| compound | symmetry | theory | remark | result | observed |
|---|---|---|---|---|---|
| orthoferrite FeO3Tm | - | DFT-PBEsol | 4f moments left out | spin moment of Fe 3.41 μB | - |
| Heusler Co2SiTi | - | AM05 | - | magnetic moment 0.46 μB/atom | saturation moment per atom = 0.49 μB (L2_1 Heusler, 5 K, SQUID magnetometry) |
| FeLa4S10Sb2 | Pbcm | r2SCANh | - | theoretical least direct gap 1.61 eV | - |
| matlockite-type ClFSr | - | rVV10 | - | volume 20.0 Å³/atom | volume = 19.74 Å³/atom (diffraction) |
| tetragonal BFe2 | - | B3LYP | - | lattice constant a 5.140 Å; lattice constant c 4.362 Å | a = 5.132 Å (tetragonal) |
| perovskite GeO3Sr | - | vdW-DF2 | - | elastic constant C33 236 GPa; elastic constant C44 124 GPa; elastic constant C66 124 GPa | - |
| CeTe3 | Cmcm | MS2 | - | lattice constant a 4.350 Å; lattice constant b 26.206 Å; lattice constant c 4.375 Å | b = 26.02 Å (single crystal, X-ray diffraction, on the paper's own axes) |
| BCMo2 | Cmcm | PBE+D3 | - | longitudinal speed of sound 8.30 km/s; transverse speed of sound 4.79 km/s; Debye temperature 728 K | Debye temperature = 529 K (complex orthorhombic, calorimetric, nominal composition) |
| S4Tl3V | I-43m | optB86b-vdW | - | lattice constant a 7.523 Å | a = 7.504 Å (diffraction) |
| C2SiTi3 MAX phase | - | DFT (r2SCAN) | - | bulk modulus 193 GPa | bulk modulus = 206 GPa (MAX phase) |
| Na2In2GeSe6 | Cc | DFT (LDA) | - | lattice constant a 12.478 Å; lattice constant b 8.002 Å; lattice constant c 12.606 Å; cell angle β 109.29 degrees | - |
| AsCeRh | Pnma | vdW-DF3-opt2 | - | bulk modulus 107 GPa | bulk modulus = 70 GPa (250 K, synchrotron powder XRD in a diamond anvil cell to 2.5 GPa) |
| CuGa3K2Se6 | C2/c | r2SCAN0 | - | formation energy -1.05 eV/atom | - |
| L12 Pt3Y | - | vdW-DF-cx | - | formation energy -1.02 eV/atom | formation enthalpy = -0.901 eV per atom (give or take 0.021, by direct synthesis calorimetry) |
| rutile TiO2 | P42/mnm | r2SCAN+D3 | of the electrons alone, at long wavelengths | refractive index 2.64; birefringence 0.221 | refractive index = 2.9 (rutile, larger of the two principal indices), size of the birefringence = 0.287 (rutile, mean value) |
| BH4Li | Pnma | PBE0 | - | theoretical band gap 9.07 eV | - |